First-principles data

Compound  Symmetry  measured  Theory  Remark  Result
YCu2  Imma  -  vdW-DF2  -  bulk modulus 71 GPa
Fe2SiO4  Pnma  -  r²SCAN+rVV10  in its own antiferromagnetic order  magnetic moment per atom 0.00 μB/atom
PtS  P4_2/mmc  optical gap 0.8 eV (tetragonal, B17, polycrystal)  hybrid DFT (HSE06)  -  calculated Eg^dir 1.82 eV
L21 Ni2NbSn  -  volume 14.58 Å³/atom (diffraction)  AM05  -  volume 14.3 A^3/atom
B20 CoSi  -  C11 345.3 GPa (single crystal, 300 K), C12 131.3 GPa (single crystal, 300 K)  rev-vdW-DF2  -  rigidity modulus μ of the isotropic aggregate 117 GPa; isotropic Young's modulus 298 GPa; Poisson's ratio (polycrystalline average) 0.276; elastic stiffness constant C11 370 GPa; elastic stiffness constant C12 148 GPa; elastic stiffness constant C13 148 GPa
B2 YCu  -  a = 3.476 Å (CsCl type, 298 K)  revTPSS  -  lattice parameter along the a axis 3.439 Å
rutile SnO2  P42/mnm  -  HSE06+D3  the highest of several in any direction  longitudinal-optical (LO) phonon frequency at the Brillouin zone center 775 1/cm
perovskite KMgF3  -  a = 4 Å (perovskite)  PBE+D3  -  lattice parameter along the a axis 4.017 Å
La5Ge3  P6_3/mcm  -  r²SCAN+D3  -  volume 30.1 A^3/atom
half-Heusler LuPtBi  F-43m  -  DFT (r2SCAN)  -  ΔEf -1.09 eV/atom
rutile MnF2  -  band gap 9.0 eV (rutile)  PBE0  -  calculated band gap 5.57 eV
Ta4AlC3 MAX phase  -  volume 12.64 Å³/atom (293 K, diffraction)  BLYP  -  volume 13.3 A^3/atom